DFT results

SnCs2GeCl6 (No. 6) / SevenNet-0 (machine-learned potential) (remark: without LO-TO splitting) / highest Γ-point phonon frequency 299 cm^-1
CdI2-type PdTe2, at 6 GPa / PET-MAD-S 1.6 (machine-learned potential) (remark: without LO-TO splitting) / highest Γ-point phonon frequency 191 cm^-1
Sb2Te3 (No. 166) / PBE+D3 (remark: without LO-TO splitting) / highest Γ-point phonon frequency 168 cm^-1 [observed: highest zone-centre phonon = 165 cm⁻¹ (rhombohedral, Raman spectroscopy)]
TaOBr3 (No. 12) / rVV10 (remark: without LO-TO splitting) / highest Γ-point phonon frequency 785 cm^-1
Pt8Ge3Si5 (Pm) / PET-MAD-S 1.6 (machine-learned potential) (remark: without LO-TO splitting) / highest Γ-point phonon frequency 376 cm^-1
rocksalt SnP, +4.5% uniaxial strain along [001], other dimensions held / PBEsol (remark: without LO-TO splitting) / highest Γ-point phonon frequency 153 cm^-1
ordered AlP0.75As0.25 (No. 8) / SevenNet-0 (machine-learned potential) (remark: without LO-TO splitting) / highest Γ-point phonon frequency 399 cm^-1
ordered NiGe0.125Si0.875 (No. 6) / GFN1-xTB (tight binding) (remark: doubtful: it relaxed to a cell whose proportions differ from the given one's by over 8%; without LO-TO splitting) / highest Γ-point phonon frequency 295 cm^-1
MoSSe, two-dimensional structure / PET-OMAD-S (machine-learned potential) (remark: without LO-TO splitting) / highest Γ-point phonon frequency 431 cm^-1
Zn3CdSTe3 (No. 25) / Stillinger-Weber (force field) (remark: without LO-TO splitting) / highest Γ-point phonon frequency 407 cm^-1
Cd2BiCl (R-3m) / PET-OMAD-S (machine-learned potential) (remark: without LO-TO splitting) / highest Γ-point phonon frequency 104 cm^-1
tetragonal perovskite TiBaO3, +2.4% biaxial strain in the (100) plane / r²SCAN+D3(BJ) (remark: without LO-TO splitting) / highest Γ-point phonon frequency 576 cm^-1 [observed: unstrained TiBaO3 (P4mm): highest zone-centre phonon = 515 cm⁻¹ (single crystal, Raman)]
YAgCs2Br6 (No. 225) / PBE (remark: without LO-TO splitting) / highest Γ-point phonon frequency 191 cm^-1
wurtzite AlN (P63mc), -1.6% uniaxial strain along [0001] / LDA (remark: without LO-TO splitting) / highest Γ-point phonon frequency 741 cm^-1 [observed: AlN (F-43m): highest zone-centre phonon = 646 cm⁻¹ (film, infrared spectroscopic ellipsometry)]
PdCoB (No. 46) / PET-OMat-S (machine-learned potential) (remark: without LO-TO splitting) / highest Γ-point phonon frequency 461 cm^-1
InSbSe3 (No. 160), -1.5% biaxial strain in the (0001) plane / r²SCAN+D3(BJ) (remark: without LO-TO splitting) / highest Γ-point phonon frequency 219 cm^-1